Calculated properties

GeSi$_{2}$C$_{3}$ in P3m1, no. 156 / r2SCAN+D3(BJ) / formation energy -0.1 eV per atom
lead zirconate titanate 50/50 (Pb$_{2}$ZrTiO$_{6}$) in Fm$\bar{3}$m, no. 225 / DFT (r2SCAN) / formation energy -2.6 eV per atom
BaCaZr2O6 in Cmcm / DFT-PBE / formation energy -3.3 eV per atom
HfNbSi$_{4}$ in Amm2, no. 38 / DFT-PBE (remark: doubtful: it includes the strain energy of another functional's geometry) / formation energy -0.5 eV per atom
CoAg in P$\bar{6}$m2, no. 187 / DFT (LDA) (remark: doubtful: it includes the strain energy of another functional's geometry) / formation energy 0.5 eV per atom
InGaSe2 in I4/mcm / DFT (LDA) / formation energy -0.5 eV per atom
Hf$_{4}$NbN$_{5}$ in Immm, no. 71 / DFT (LDA) (remark: doubtful: it includes the strain energy of another functional's geometry) / formation energy -2.0 eV per atom
InGaAl2Se6 in Cm, #8 / DFT-PBE / formation energy -0.6 eV per atom
NaCr$_{3}$O$_{2}$F$_{6}$ in P2$_{1}$/c, no. 14 / PBE+U / formation energy -2.8 eV per atom
TiSiC$_{2}$ in R3m, no. 160 / optB88-vdW (remark: doubtful: it includes the strain energy of another functional's geometry) / formation energy -0.2 eV per atom
GeMo$_{3}$C$_{3}$Sn in P3m1, no. 156 / DFT-PBE / formation energy 0.5 eV per atom
CoNiGeSi in Pmm2, no. 25 / DFT-PBEsol / formation energy -0.4 eV per atom
Sc$_{2}$In$_{2}$AlN$_{5}$ in R3m, no. 160 / rev-vdW-DF2 (remark: doubtful: it includes the strain energy of another functional's geometry) / formation energy -1.0 eV per atom
Sn4S5Se3 in Cm, Cm order with 33% unlike pairs / DFT (r2SCAN) (remark: doubtful: it includes the strain energy of another functional's geometry) / formation energy -0.4 eV per atom
InAlCdO$_{4}$ in R3m, no. 160 / r2SCAN+D3(BJ)-ATM / formation energy -2.1 eV per atom
low quartz (silicon(IV) oxide) / RPBE (remark: doubtful: it includes the strain energy of another functional's geometry) / formation energy -2.6 eV per atom; vs experiment: formation enthalpy = -910.6 kJ/mol, or -3.146 eV/atom (298.15 K, CODATA key value)